Calculated properties

GaBN2 [P-4m2]
functional: LDA
calculated E_g: 3.06 eV

MgHgCd2Te4 [Cm]
functional: HSE06
calculated E_g: 1.27 eV

monoclinic As2H2K3RbZn2 [Pm], uniaxially strained by -2.4% along [001]
functional: GW (G₀W₀@PBEsol)
calculated E_g: 2.45 eV

Ti3MoGa2 [P4/mmm]
functional: HSE06
calculated E_g: 0.00 eV

monoclinic K3Sc3Se5Te [Cm]
functional: HSE06
calculated E_g: 2.16 eV

cubic Co4PtTi [F-43m]
functional: SCAN+rVV10
remark: doubtful
calculated E_g: 0.00 eV

hexagonal Ga2P2Sr [P63/mmc], at the lattice parameters of SrAl2P2
functional: LDA
remark: doubtful: the gap is so narrow that the bands may be crossed or inverted
calculated E_g: 0.02 eV

monoclinic GeHfO3 [P21/m]
functional: MS2
calculated E_g: 2.61 eV

tetragonal HfO4Pb2 [P42/mbc]
functional: r2SCAN
calculated E_g: 2.72 eV

TaPt2 [Immm]
functional: r²SCAN+SOC
calculated E_g: 0.00 eV

triclinic CdHg5S2Se4 [P1], ε_biax = +0.5% in the (001) plane
functional: WC
calculated E_g: 0.00 eV

monoclinic K4SSe [C2/m], at the lattice parameters of Tl4SSe
functional: HSE06
calculated E_g: 1.91 eV

orthorhombic B2Fe3Ni [Fmm2]
functional: PBEsol
calculated E_g: 0.00 eV

CdAlSbSe [R3m]
functional: HSE06
calculated E_g: 1.23 eV

tetragonal GaKSe2 [I4/mcm], at the lattice parameters of KGaPo2
functional: HSE06
calculated E_g: 2.20 eV

tetragonal CaSiSnZn2 [I-4m2]
functional: HSE06
calculated E_g: 0.00 eV

rhombohedral Al2Ga3N3P2 [R3m]
functional: HSE06
calculated E_g: 0.00 eV

V2GeN [P63/mmc], on the lattice of Ti2GeN
functional: HSE06
calculated E_g: 0.00 eV
expt.: unstrained V2GeN (P63/mmc): band gap 0 eV (metallic, no gap)

rhombohedral BeHg3S3Te [R3m], uniaxially strained by -2.4% along [1-100]
functional: LDA (VWN)
calculated E_g: 0.22 eV

monoclinic AlGa3O4 [C2]
functional: EV93
calculated E_g: 2.60 eV

FeCo3Pd2 [P2/m]
functional: PBEsol
calculated E_g: 0.00 eV

ZrTi2Ni3Si3 [P3m1], +1.5% biaxial strain in the (0001) plane
functional: QSGW
calculated E_g: 0.86 eV

AgCuAu2 [Pmm2]
functional: BEEF-vdW
calculated E_g: 0.00 eV

MnW3V8 [P-4m2]
functional: r2SCAN
calculated E_g: 0.00 eV

orthorhombic AuLi [Pmma]
functional: HSE06
calculated E_g: 0.00 eV

tetragonal AgIn2SnSr [I4mm]
functional: HSE06
calculated E_g: 0.00 eV

monoclinic GeO4Ti [Cc], ε_biax = +1% in the (100) plane
functional: HSE12
calculated E_g: 6.88 eV

cubic BaIrNiO6Sr [F-43m]
functional: r2SCAN
calculated E_g: 0.69 eV

monoclinic AgFO4SZn [C2/c]
functional: GW (G₀W₀@r²SCAN)
calculated E_g: 5.43 eV

trigonal S2SeSn2Te [P3m1], uniaxially strained by -1% along [1-100]
functional: HSE06+D3(BJ)
calculated E_g: 0.00 eV

MgZrIrTl [F-43m], on the lattice of MgZrIrAl
functional: DD-RSH-CAM
calculated E_g: 0.99 eV

monoclinic GeO6Se2 [P21/c], ε_biax = +0.5% in the (100) plane
functional: PBEsol0
calculated E_g: 6.50 eV
expt.: unstrained GeO6Se2 (P21/c): band gap 5.27 eV (powder, optical diffuse reflectance)